DFT results

Compound & Space group & System & Functional & Result & observed \\
\hline
L12-ordered Fe$_{3}$Pt & - & - & r2SCAN & energy of the cheapest swap of two unlike atoms 0.43 eV & - \\
Ti7WN8 & Fm-3m & - & r²SCAN+rVV10 & shear modulus 196 GPa; Young's modulus 487 GPa & - \\
orthorhombic Zr$_{2}$Se & Pnnm, orthorhombic & - & r2SCAN & density 7.14 g/cm³; energy above competing phases -14 meV/atom; cohesive energy 5.69 eV/atom; states at Fermi level 0.60 per eV per atom & - \\
monoclinic Ba$_{3}$SrRu$_{2}$O$_{9}$ & C2/c, monoclinic & neutral oxygen vacancy, O-rich & r2SCAN & formation energy 3.36 eV & - \\
CsAsBr4 & P-1 & - & r²SCAN+rVV10 & bulk modulus 15 GPa & - \\
orthorhombic Nd$_{4}$AsTe$_{3}$ & Cmmm, orthorhombic & - & r²SCAN+rVV10 & bulk modulus 66 GPa & - \\
orthorhombic TaFeAs & Pnma, orthorhombic & (013) surface & r2SCAN & work function 4.20 eV & - \\
Ca3In2O6 & Pmc21 & - & r²SCAN (on a learned potential's structures, which DFT didn't relax again where its forces were small, with any size correction from that potential's own relaxations) & migration barrier for interstitial Cu along the easiest path 1.534 eV & - \\
rhombohedral InSb$_{2}$Se$_{4}$ & R$\bar{3}$m, rhombohedral & (0001) surface & r²SCAN+rVV10 & surface energy 0.17 J/m2 & - \\
hexagonal CrCoGe & P6$_{3}$/mmc, hexagonal & - & r2SCAN & volume 12.5 Å³/atom & volume = 12.43 Å³/atom (300 K, diffraction) \\
triclinic Sr$_{3}$AgZr$_{4}$(AsO$_{4}$)$_{8}$ & P1, triclinic & - & r²SCANh & calculated band gap 1.49 eV & - \\
rhombohedral Ba$_{3}$Co$_{10}$O$_{17}$ & R$\bar{3}$m, rhombohedral & - & r²SCAN, with faces that a learned potential relaxed and DFT didn't & formation energy of a 5 nm particle, from slabs that a learned potential relaxed and DFT didn't -1.544 eV per atom & - \\
ScSbS3 & Pnma & - & derived from HSE06, and from the study of doping limits (r²SCAN+rVV10, against HSE06's band edges) & span between the two doping limits 1.28 eV & - \\
orthorhombic Ca$_{2}$LaGe$_{4}$ & Immm, orthorhombic & (001) surface & r2SCAN & work function 2.24 eV & - \\
tetragonal YCuOSe & P4/nmm, tetragonal & - & r2SCAN & electronic permittivity by r2SCAN 7.00 & - \\
orthorhombic scandium molybdate & - & - & HSE06 & formation energy -2.54 eV/atom & - \\